{"formula": "Al₂Hg₃Se₆", "sg": "R3, #146", "xc": "r²SCAN", "formation energy per atom [eV per atom]": -0.58}
{"formula": "GaNiSn", "sg": "F-43m, #216", "xc": "r²SCAN", "formation energy per atom [eV per atom]": -0.24}
{"formula": "Bi2SeS2", "sg": "R-3m", "xc": "r2SCAN+rVV10", "formation energy per atom [eV per atom]": -0.41}
{"formula": "Al2CS", "sg": "P-3m1", "xc": "r²SCAN", "formation energy per atom [eV per atom]": -0.73}
{"formula": "AgCuSe₂", "sg": "C2/m, #12", "xc": "r2SCAN+rVV10", "formation energy per atom [eV per atom]": -0.14}
{"formula": "CaCu₄In", "sg": "F-43m, #216", "xc": "r²SCAN", "formation energy per atom [eV per atom]": -0.18}
{"formula": "Na2CoSe2", "sg": "Ibam", "xc": "r²SCAN", "formation energy per atom [eV per atom]": -0.91}
{"formula": "AlB₂O₆Sc", "sg": "R-3, #148", "xc": "r²SCAN", "formation energy per atom [eV per atom]": -3.12}
{"formula": "ThB2C2", "sg": "P4/mbm", "xc": "r²SCAN", "formation energy per atom [eV per atom]": -0.45}
{"formula": "HfN₄Ti₃", "sg": "Cmmm, #65", "xc": "r²SCAN", "formation energy per atom [eV per atom]": -1.91}
{"formula": "Pd4S", "sg": "P-421c", "xc": "r²SCAN", "formation energy per atom [eV per atom]": -0.22, "experiment": "formation enthalpy = -0.143 eV/atom (298 K)"}
{"formula": "ReCo2", "sg": "Fd-3m", "xc": "r²SCAN", "formation energy per atom [eV per atom]": 0.07}
{"formula": "As₃Cd₂PSn₂", "sg": "C2, #5", "xc": "HSE", "formation energy per atom [eV per atom]": -0.18}
{"formula": "GeMnZr", "sg": "Pnma, #62", "xc": "r²SCAN", "formation energy per atom [eV per atom]": -0.71}
{"formula": "CrHfSi", "sg": "Pnma, #62", "xc": "r²SCAN", "formation energy per atom [eV per atom]": -0.60}
{"formula": "GeTe₄Zr", "sg": "Cmc2₁, #36", "xc": "r2SCAN+rVV10", "formation energy per atom [eV per atom]": -0.60}
{"formula": "Fe₂Ge₄Ho₃", "sg": "C2/m, #12", "xc": "r²SCAN", "formation energy per atom [eV per atom]": -0.66}
{"formula": "Mg₄O₅Zn", "sg": "I4/m, #87", "xc": "HSE", "formation energy per atom [eV per atom]": -2.52}
{"formula": "As₄CdGa₄S", "sg": "R3m, #160", "xc": "r²SCAN", "formation energy per atom [eV per atom]": -0.52}
{"formula": "Al₂Pt₅Y", "sg": "I4/mmm, #139", "xc": "r²SCAN", "formation energy per atom [eV per atom]": -1.14}
{"formula": "Bi₂O₆Ra₃", "sg": "I4/mmm, #139", "xc": "r²SCAN", "formation energy per atom [eV per atom]": -2.11}
{"formula": "rock salt sodium bromide", "xc": "r²SCAN", "formation energy per atom [eV per atom]": -1.81, "experiment": "formation enthalpy = -361 kJ/mol (compiled standard enthalpy)"}
{"formula": "C₆N₄O", "sg": "P2₁/c, #14", "xc": "r2SCAN+D4", "formation energy per atom [eV per atom]": 0.56}
{"formula": "LiHf2H6", "sg": "Immm", "xc": "r²SCAN", "formation energy per atom [eV per atom]": -0.50}
{"formula": "Ca2AlVO5", "sg": "Ima2", "xc": "r²SCAN", "formation energy per atom [eV per atom]": -3.14}
{"formula": "B₃Ba₃InO₉", "sg": "R-3, #148", "xc": "r²SCAN", "formation energy per atom [eV per atom]": -2.83}
{"formula": "pyrochlore Lu₂O₇V₂", "sg": "Fd-3m, #227", "xc": "r2SCAN+U", "formation energy per atom [eV per atom]": -3.18}
{"formula": "Ti2Ta3B6", "sg": "Cmmm", "xc": "r²SCAN", "formation energy per atom [eV per atom]": -0.94}
{"formula": "Fe₁₅O₁₆", "sg": "P1, #1", "xc": "r2SCAN+U", "formation energy per atom [eV per atom]": -1.45}
{"formula": "C₄H₂O₂SCl₂", "sg": "C2/c, #15", "xc": "r2SCAN+D4", "formation energy per atom [eV per atom]": -0.19}
{"formula": "LiNbRb₂S₄", "sg": "Fddd, #70", "xc": "r2SCAN+rVV10", "formation energy per atom [eV per atom]": -1.43}
{"formula": "CaMg₂P₂", "sg": "P-3m1, #164", "xc": "r²SCAN", "formation energy per atom [eV per atom]": -1.15}